## Zr6CN in P-31c
r2SCAN results
cell volume per atom: 18.7 Å^3/atom

## Zn2Mn3O8 in No. 212
r2SCAN results
cell volume per atom: 10.5 Å^3/atom

## Zn2GeSiN4 in No. 31
r2SCAN results
cell volume per atom: 10.8 Å^3/atom

## CuGaTeS in No. 24
r2SCAN results
cell volume per atom: 22.7 Å^3/atom

## K3Mg2Cl7 in No. 139
r2SCAN+rVV10 results
cell volume per atom: 25.5 Å^3/atom

## Pd7In5 in C2/m
r2SCAN results
cell volume per atom: 17.1 Å^3/atom

## MoZn7 in Fm-3m
r2SCAN results
cell volume per atom: 14.3 Å^3/atom

## KCrF6 in No. 148
r2SCAN+U results
cell volume per atom: 13.8 Å^3/atom

## Ag4HgSi2S7 in No. 9
r2SCAN results
cell volume per atom: 21.8 Å^3/atom

## LaTaON2 in No. 1
r2SCAN results
cell volume per atom: 13.3 Å^3/atom

## Mg8Ga16Te16Se15S in No. 1
HSEsol results
cell volume per atom: 28.0 Å^3/atom

## LaCuIn5 in No. 123
r2SCAN results
cell volume per atom: 24.5 Å^3/atom

## Co2PdNb4S12 in C2/m
r2SCAN+rVV10 results
cell volume per atom: 18.9 Å^3/atom

## Sm3AuO6 in No. 2
r2SCANh results
cell volume per atom: 14.4 Å^3/atom
lab value: volume 14.46 Å³/atom (diffraction)

## Mg2Ir5AlB2 in No. 127
r2SCAN results
cell volume per atom: 12.8 Å^3/atom

## Pm3Al in No. 194
r2SCAN results
cell volume per atom: 28.8 Å^3/atom

## CeNi4Zn in P-6m2
r2SCAN results
cell volume per atom: 14.0 Å^3/atom

## Al2WO6 in No. 162
r2SCAN+U results
cell volume per atom: 9.3 Å^3/atom

## HfTa5C5 in No. 12
r2SCAN results
cell volume per atom: 12.1 Å^3/atom

## Y7Pt3 in No. 186
r2SCAN results
cell volume per atom: 26.9 Å^3/atom

## Kurrol's salt (NaPO3) in No. 14
r2SCAN+rVV10 results
cell volume per atom: 12.6 Å^3/atom
lab value: volume 13.00 Å³/atom (diffraction)

## (CS2)(S12) in No. 166
r2SCAN+rVV10 results
cell volume per atom: 25.4 Å^3/atom
lab value: volume 25.30 Å³/atom (diffraction)

## NaBaAgH4 in P3m1
r2SCAN results
cell volume per atom: 15.5 Å^3/atom

## Mn3WO6 in No. 148
r2SCAN+U+rVV10 results
cell volume per atom: 11.9 Å^3/atom
lab value: volume 11.96 Å³/atom (diffraction)